DFT results

[PBE] S₂Se₂SnZr (C2, monoclinic): mean atomic volume = 33.2 Å³ per atom
[rev-vdW-DF2] NbWS3Se (P3m1), +3% biaxial strain in the (0001) plane, other dimensions held: ⟨d_NN⟩ = 2.491 angstrom, shortest Se nearest-neighbour distance = 2.572 angstrom, maximum first-shell Se–neighbour separation r_max = 2.572 angstrom
[MACE-MPA-0 (machine-learned potential)] Pb2HfSnO6 (P4/mmm): E_form = -2.11 eV/atom
[PBE] HfO₆Si₂ (C222, orthorhombic) (remark: doubtful): harmonic mean of the directional hole effective masses = 1.997 m₀
[r2SCAN] FeCr2BiO8 (P-3m1): maximum atom-resolved spin moment = 3.710 μB
[PBE0] LiMnO₂ (lithium manganese(III) oxide) (P2/c, monoclinic), under an applied pressure of 2 GPa: maximum atom-resolved spin moment = 3.694 μB; vs measured: LiMnO2 (Pmmn): ordered moment = 3.69 μB (for Mn, at 11 K, by neutron diffraction, on a powder)
[PBEsol] Y2SSe2 (P-6m2), -1% biaxial strain in the (0001) plane: lattice parameter a = 4.281 angstrom, unit cell dimension c = 8.953 angstrom, ρ_calc = 4.298 g cm⁻³, ⟨d_NN⟩ = 2.725 angstrom, shortest Y nearest-neighbour distance = 2.472 angstrom, maximum first-shell Y–neighbour separation r_max = 2.951 angstrom
[PBE] rock-salt LaAs (Fm-3m) (remark: doubtful): density of states within about 0.2 eV of the Fermi energy = 0.087 states/eV per atom
[r2SCAN] cubic perovskite lead zirconate: computed E_g^dir = 2.874 eV
[PBE+D3(BJ)] α-tin monoxide, -1.5% biaxial strain parallel to (001): mean atomic volume = 17.1 Å³ per atom; vs measured: unstrained SnO (P4/nmm): volume = 17.46 Å³/atom (diffraction)
[WC] ZrTiN2 (C2/m): density of states within about 0.4 eV of the Fermi energy = 0.396 states/eV per atom
[HSE06] AlN₄Sc₂Y (P1, triclinic), ordered, space group P1, 58% unlike pairs: computed bandgap = 1.43 eV
[PBE] Pt₅SiTl (P4/mmm, tetragonal), +2.25% biaxial strain parallel to (001): computed bandgap = 0.00 eV
[r2SCAN] Ag₃CsS₂ (C2/m, monoclinic): E_form = -0.53 eV/atom
[r²SCAN+D3(BJ)] AlGaP2 (P-3m1): density of states within about 0.2 eV of the Fermi energy = 0.287 states/eV per atom
[PBE] Au₂CdGePt₂ (P6̄m2, hexagonal): density of states within about 0.2 eV of the Fermi energy = 0.394 states/eV per atom
[PBE] HfO₆Pb₂Ru (C2/m, monoclinic): E_form = -1.72 eV/atom
[PET-OMAD-S (machine-learned potential)] Li₂NbSbSe₆ (R3̄, rhombohedral): E_form = -0.51 eV/atom
[PET-OMAD-S (machine-learned potential)] MoN₂Nb (Pmma, orthorhombic): mean atomic volume = 10.2 Å³ per atom
[PBE+U] Ga₂Mn₂O₅ (Ima2, orthorhombic): maximum atom-resolved spin moment = 4.600 μB
[optB86b-vdW] face-centered cubic cobalt: bulk modulus K = 228 GPa; vs measured: bulk modulus = 182 GPa (300 K)
[PBE] C₅Si₂TiV₂ (R3m, rhombohedral): E_form = -0.06 eV/atom
[SevenNet-l3i5 (machine-learned potential)] Ca₂O₉SrZr₃ (P4/mmm, tetragonal) (remark: without LO-TO splitting): maximum zone-center phonon frequency (no LO-TO splitting) = 790 1/cm
[WC] N₄O₄SbTa₃ (Cm, monoclinic) (remark: doubtful: it includes the strain energy of another functional's geometry): E_form = -1.55 eV/atom